| formula | space group | case | method | remark | work function φ [eV] | observed |
|---|---|---|---|---|---|---|
| Cu2Sb | P4/nmm | (001) surface, 18.4 Å film | DFT-LDA | - | 4.68 | - |
| HfS2 | - | chlorine dopant on a sulfur site (ClS) in a sheet, substituted fraction x = 1/24 | GGA-PBE | - | 5.07 | - |
| CeTe | - | thin (110)-oriented layer, ≈8 Å thick, Ce → Bi substitution at the outermost Ce sites | DFT-LDA | - | 4.42 | - |
| CaGe | - | thin (001)-oriented layer, ≈8 Å thick, Ca → Sc substitution at the outermost Ca sites | r²SCAN | - | 3.90 | - |
| Pd3P | Pnma | (010) surface, 3.7 Å film | PW91 | - | 4.63 | - |
| trigonal Ge3SSeTe | No. 156 | 2D slab, 2-layer-thick film | HSE03 | doubtful | 6.23 | - |
| L12 TiCo3(111) surface | - | 10.2 Å thick | r²SCAN | doubtful | 5.01 | - |
| 1T-TiSe2 | No. 164 | 2D slab, 3-layer-thick film | optB88-vdW | - | 5.54 | - |
| CaMgSi | - | thin (11-20)-oriented layer, thickness ≈ 9 Å, indices referred to the ordered cell | GGA-PBEsol | - | 3.83 | - |
| LaOs2Si2 | I4/mmm | (100) surface, 8.4 Å film | GGA-PBEsol | - | 4.30 | - |
| SnBi2Te4 | - | iodine dopant on a tellurium site (ITe) (6-fold site) in a sheet, 25% I doping | GGA-PBEsol | doubtful | 4.00 | - |
| rhombohedral B2NP(11-20) surface | No. 160 | 4.4 Å thick | LAK | - | 5.53 | - |
| rock salt InN(001) surface | No. 225 | 9.3 Å thick | r2SCAN+D4 | - | 4.31 | - |
| rhombohedral Pb5S4Se(11-20) surface | No. 166 | 6.3 Å thick | GGA-PBE | - | 4.10 | - |
| hexagonal WSn2(0001) surface | No. 180 | 12.5 Å thick | GGA-PBE | - | 4.19 | - |
| monoclinic InAl6(100) surface | No. 12 | 14.2 Å thick | PBE+D2 | - | 3.99 | - |
| AlB2-type ScB2(11-20) surface | - | 7.8 Å thick | AM05 | - | 3.44 | work function 5 eV (single crystal, (11-20) face, synchrotron X-ray photoemission) |
| AuCu3-type YSn3(111) surface | No. 221 | 8.0 Å thick | GGA-PBEsol | - | 4.07 | - |
| hexagonal Cu2CdSn(11-20) surface | No. 187 | 6.3 Å thick | GGA-PBE | - | 4.31 | - |
| monoclinic NiP2(001) surface | - | 9.7 Å thick | GGA-PBE | - | 4.97 | - |
| GeSb2Se4 | R3m | sheet, 2 layers | rev-vdW-DF2 | doubtful | 4.69 | - |
| Zr2Ti3N5 | C2/m | (100) surface, 9.0 Å film | GGA-PBE | - | 3.64 | - |
| rhombohedral Pb4S3Se(11-20) surface | No. 166 | 10.5 Å thick | GGA-PBEsol | - | 4.38 | - |
| Cu3Au-type TiZn3(111) surface | - | 11.1 Å thick | GGA-PBEsol | - | 3.93 | - |
| monoclinic CoFe(001) surface | No. 13 | 8.0 Å thick | GGA-PBEsol | - | 4.49 | - |
| NbW | Cmmm | (010) surface, 6.7 Å film | r²SCAN | - | 4.78 | - |
| tetragonal ZrCuSiAs(100) surface | No. 129 | 7.3 Å thick | WC | - | 4.49 | - |
| NbP | I41md | (110) surface, 5.8 Å film | GGA-PBEsol | - | 3.86 | - |
| cubic NiSiAs(110) surface | No. 216 | 9.9 Å thick | DFT-LDA | - | 4.96 | - |
| cubic MnCoSn2(110) surface | No. 225 | 8.9 Å thick | GGA-PBEsol | not the ground state | 4.34 | - |
| Hf2Mo2CN | Cmmm | (100) surface, 10.4 Å film | GGA-PBE | - | 3.71 | - |
| cubic AuSn2(111) surface | No. 225 | 3.9 Å thick | GGA-PBEsol | - | 4.25 | - |